The (110) surface plane of β-gallium nitride (6.4 Å thick layer) was studied in r2SCAN (remark: doubtful: it includes the strain energy of another functional's geometry), where its surface energy γ equals 1.9 J m⁻².
Within LDA, Sn substituting for Al (4-fold site) in InAl3C3 in P-6m2 (16.7% Sn) is found to have a N(E) within ~0.4 eV of EF of 0.206 states/eV per atom.
Measurements on Ti2N (I41/amd) find a volume of 12.58 Å³/atom (diffraction). δ′-dititanium nitride was studied in MACE-MPA-0 (machine-learned potential), where its cell volume per atom equals 13 Å3/atom.
Within PBE+D3(BJ), a sheet of MoTe2 in P21/m (1 layer) is found to have a cleavage energy of 0.6 J m⁻².
The neutral Zn vacancy (V(Zn)) in Zn₄TeSe₃ in P4̄3m, no. 215 (32-atom simulation cell, with respect to the elemental phases) was studied in PBE, where its defect formation energy equals 2.8 eV.
A 2D sheet of GeGaSbTe₄ in R3m, no. 160 (2-layer) was studied in optB88-vdW (remark: doubtful), where its work function φ equals 5.2 eV.
Ni₆TlAlN₂ in P4/mmm, no. 123 was studied in r2SCAN, where its E_form equals -0.1 eV atom⁻¹.
Within SCAN, W2S5O in I4/mmm (remark: doubtful: it includes the strain energy of another functional's geometry) is found to have an E_form of -0.3 eV atom⁻¹.
Within PBE, Li₁₆SBr₁₁Cl₄ in P1, no. 1 is found to have a max. atomic spin moment ms of 0.397 Bohr magnetons.
Within r2SCAN, RhNiAs in P4/nmm, no. 129 is found to have a N(E) within ~0.2 eV of EF of 0.149 states/eV per atom.
Within PBEsol, the neutral Mo vacancy (V(Mo)) (site 1 of 2) in δ3-molybdenum mononitride (32-atom simulation cell) is found to have a N(E) within ~0.4 eV of EF of 0.432 states/eV per atom.
Fe₄Ni in C2/m, no. 12 was studied in MEAM (force field), where its cell volume per atom equals 12 Å3/atom.